First-principles data

We ran hybrid DFT (HSE06) on Ni₁₀PtFe in C2/m, No. 12 and found that its theoretical electronic band gap is 0.00 eV.
We ran DFT-LDA on GaAg₅Ca in I4̄m2, No. 119 and found that its near-Fermi-level density of states (DOS, window half-width ≈ 0.2 eV) is 0.357 states/eV per atom.
We ran rVV10 on HfTaS₃Se in P3m1, No. 156 (with the lattice vectors of VHfS₃Se) and found that its frequency of the lowest Γ-point optical mode (negative values denote imaginary frequencies) is 28.98 cm^-1.
When 2H-VS₂ in P6₃/mmc, No. 194 is calculated with r2SCAN+D3(BJ), the near-Fermi-level density of states (DOS, window half-width ≈ 0.2 eV) is 0.165 states/eV per atom, the spin polarization near the Fermi level is -54.96 % and the maximum site-projected spin moment is 0.951 μB.
We ran DFT (r2SCAN) on Pt₃W₂MoNb₆ in Immm, No. 71 (remark: doubtful: the cells may differ in a second way, such as a distortion that only some of them made, so their differences needn't come from the stated change) and found that its near-Fermi-level density of states (DOS, window half-width ≈ 0.4 eV) is 0.965 states/eV per atom and its frequency of the highest optical mode at Γ in the computed cell is 232.8 cm^-1.
In experiments on AlN (hexagonal, P63mc), the formation enthalpy is -318 kJ/mol (298.15 K). When AlN in P6₃/mmc, No. 194 is calculated with RPA@r2SCAN, the formation enthalpy is -1.28 eV/atom.
We ran hybrid DFT (HSE06) on Zn₃Mg₂S₄Te in R3m, No. 160 (biaxial ε∥ = -1.5%, (0001) plane) and found that its theoretical min. direct gap is 1.056 eV, its E_strain is 3.868 meV atom⁻¹ and its mean in-plane normal stress in the tension-positive convention is -1.848 GPa.
Experimentally, Ga2Te5 (I4/m) has a smallest direct gap of 1.36 eV (film, optical absorption corrected for scattering). When Ga₂Te₅ in I4/m, No. 87 (under +1.2% shear between [001] and [110]) is calculated with MGGAC, the theoretical min. direct gap is 1.821 eV.